## C2H9N4O4P in Cc
HSE06+D3 results
volume per atom: 9 Å³ per atom
experimental value: volume = 9.31 Å³/atom (293 K, diffraction)

## CdHg3S4 in R3m, +2.4% strain applied along the [11-20] axis
GAM results
strain-induced change in total energy: 1.946 meV atom⁻¹
tension-positive uniaxial stress: 1.029 GPa

## quartz-type GeO2, +1.5% strain applied along the [1-100] axis
rigid-ion Morse (force field) results
volume per atom: 17 Å³ per atom
experimental value: unstrained GeO2 (P3121): volume = 13.54 Å³/atom (298 K, diffraction)

## Fe6Co2MnNi in P4mm
PBEsol+SOC results
magnetization M: 2.0 μB/atom

## WNb3C2N2 in P3m1
BEEF-vdW results
volume per atom: 11 Å³ per atom

## Ag6Si in P4/mmm
HSE06 results
lowest ω_opt(Γ) (< 0 if imaginary): 75.83 cm-1

## Ta2Mo5 in R-3m
AM05 results
ΔEf: -0.1 eV atom⁻¹

## AgCd2AlTe4 in I-42m
HSE06 results
ΔEf: -0.5 eV atom⁻¹

## Hg3Cd5S7Se in P3m1
Stillinger-Weber (force field) results
elastic stiffness coefficient c44: 29.92 GPa
νH: 0.276
longitudinal wave velocity of the polycrystalline aggregate: 4.211 km s⁻¹
vt (polycrystal): 2.343 km s⁻¹
Debye temperature from elastic wave velocities: 264.6 K

## NbSnS4 in P2/m, lattice parameters set to NbPtS4 values
r²SCAN+D3(BJ) results
mean nearest-neighbor separation: 2.460 Å
mean distance between the tin site and the 6 closest atoms: 2.534 Å

## Mg2PbSnSe4 in Pmm2
GGA-PBEsol results
bulk modulus: 58 GPa

## CH6BF4N3 in R3m, at 2 GPa
r²SCAN+D3(BJ) results
conduction-band effective mass: 2.18 mₑ

## Ta5Cr4Ni in P4/mmm
PET-OMat-S (machine-learned potential) results
Hill-averaged shear modulus GH: 61.48 GPa
Hill Young's modulus EH: 168.0 GPa
elastic stiffness coefficient c11: 327.5 GPa
elastic stiffness coefficient c12: 152.8 GPa
elastic stiffness coefficient c13: 152.1 GPa
elastic stiffness coefficient c33: 320.1 GPa

## CuCdGe2As4 in I-4, (001) biaxial strain, ε = -1.2%
r²SCAN results
εzz (z normal to the (001) plane): 1.529 %

## LaFe4Al8 in I4/mmm, non-spin-polarized
LAK results
remark: doubtful: it includes the strain energy of another functional's geometry
E − EFM (reference started ferromagnetic): 816.7 meV per Fe atom

## NbGe7C8 in P3m1, on the lattice of NbSi7C8
r²SCAN results
mean nearest-neighbor separation: 1.906 Å
mean distance between the germanium site and the 4 closest atoms: 1.901 Å

## FePd3Ni4 in I4/mmm
GGA-PBEsol results
volume per atom: 12 Å³ per atom

## Rh7Ag in Fm-3m
GGA-PBEsol results
volume per atom: 14 Å³ per atom

## W2Ru6SiGe3 in I4mm
LDA results
calculated bandgap energy: 0.0 eV

## MgZnSiAl2 in I4mm
r²SCAN results
a: 4.028 Å
cell parameter along the c axis: 10.83 Å
density: 3.247 g/cm3
mean nearest-neighbor separation: 2.546 Å
shortest bond length from Mg to its first coordination sphere: 3.022 Å
distance from magnesium to the furthest atom in its first coordination sphere: 3.508 Å

## CaAu4In2Sn in R-3m
PET-OMat-S (machine-learned potential) results
Hill-averaged shear modulus GH: 7.54 GPa
Hill Young's modulus EH: 21.69 GPa
elastic stiffness coefficient c11: 70.37 GPa
elastic stiffness coefficient c12: 53.42 GPa
elastic stiffness coefficient c13: 54.30 GPa
elastic stiffness coefficient c33: 70.82 GPa

## CsRbZnH4 in Cmcm
PET-OMat-S (machine-learned potential) results
ΔEf: -0.1 eV atom⁻¹

## InB3N4 in Amm2, (010) biaxial strain, ε = +1.5%
r²SCAN results
remark: doubtful: two programs disagree under PBEsol
conduction-band effective mass: 0.39 mₑ

## RhMnNi2Se8 in C2/m, at 4 GPa
r²SCAN results
remark: not the ground state
D(E) averaged from about 0.4 eV below to about 0.4 eV above EF: 0.352 states/eV per atom
spin polarisation of the electronic states near the Fermi level: 5.04 %
largest local spin magnetic moment μ_spin: 3.239 μ_B

## Pb2SnS3 in Pmmn, (001) biaxial strain, ε = +0.5%
HSE06 results
volume per atom: 27 Å³ per atom

## KLiTlSb in R3m
r²SCAN results
volume per atom: 32 Å³ per atom

## MgAl2B6 in P6/mmm
SG4 results
remark: without LO-TO splitting
maximum zone-center phonon frequency (no LO-TO splitting): 971 cm-1

## MgTi3Fe4 in R-3m
EAM (force field) results
elastic stiffness coefficient c44: 42.74 GPa
νH: 0.342
longitudinal wave velocity of the polycrystalline aggregate: 6.095 km s⁻¹
vt (polycrystal): 2.990 km s⁻¹
Debye temperature from elastic wave velocities: 407.5 K

## TlPbI2Br in Pmmm
r²SCAN results
distance from bromine to the furthest atom in its first coordination sphere: 2.874 Å

## Rb8AgAuBr6 in Immm
r²SCAN results
ΔEf: -1.6 eV atom⁻¹

## ZrSSe in Pmn21
rVV10 results
conduction-band effective mass: 1.05 mₑ

## AuAg5 in C2/m, at 16 GPa
HSEsol results
calculated bandgap energy: 0.0 eV